According to AM05, LiMg7 (P-6m2) (+0.5% biaxial strain in the (0001) plane) has a volume of 22.3 Å³ per atom. According to SevenNet-0 (machine-learned potential), NiMo2TiSi4 (#6) (remark: doubtful: it relaxed to a cell whose proportions differ from the given one's by over 8%) has a volume of 13.8 Å³ per atom. According to GGA-PBEsol, WO3 (Pm-3m) has a volume of 13.7 Å³ per atom. In the lab, WO3 (P21/c) shows a volume of 13.24 Å³/atom (diffraction). According to GGA-PBEsol, HfMn3Fe3SiGe5 (P2) (+1.6% biaxial strain in the (100) plane, other dimensions held) has a density of states within about 0.4 eV of the Fermi level of 0.683 states/eV per atom, a spin polarisation near the Fermi level of -23.41 %, a largest spin moment on one atom of 1.929 μB, an energy relative to the unstrained cell of 8.644 meV/atom and a mean in-plane stress, positive in tension of 6.364 GPa. According to GGA-PBEsol, KLaTi2O6 (Amm2) has a longest distance from K to its first shell of neighbours of 2.883 Å. According to GGA-PBEsol, rhombohedral CsGeBr3 (#160) has an elastic constant C33 of 24.25 GPa, an elastic constant C44 of 13.21 GPa, a Poisson's ratio (Hill average) of 0.214, a longitudinal speed of sound in a polycrystal of 2.671 km/s, a transverse speed of sound in a polycrystal of 1.612 km/s and an elastic Debye temperature of 165.4 K. At the revPBE level, ordered Ga0.5Al0.5P (#115) ((001) in-plane biaxial strain of +1%) shows a volume of 21.7 Å³ per atom. According to GGA-PBEsol, AuK2F4 (#12) (starting from the P2/c structure) has a volume of 17.3 Å³ per atom.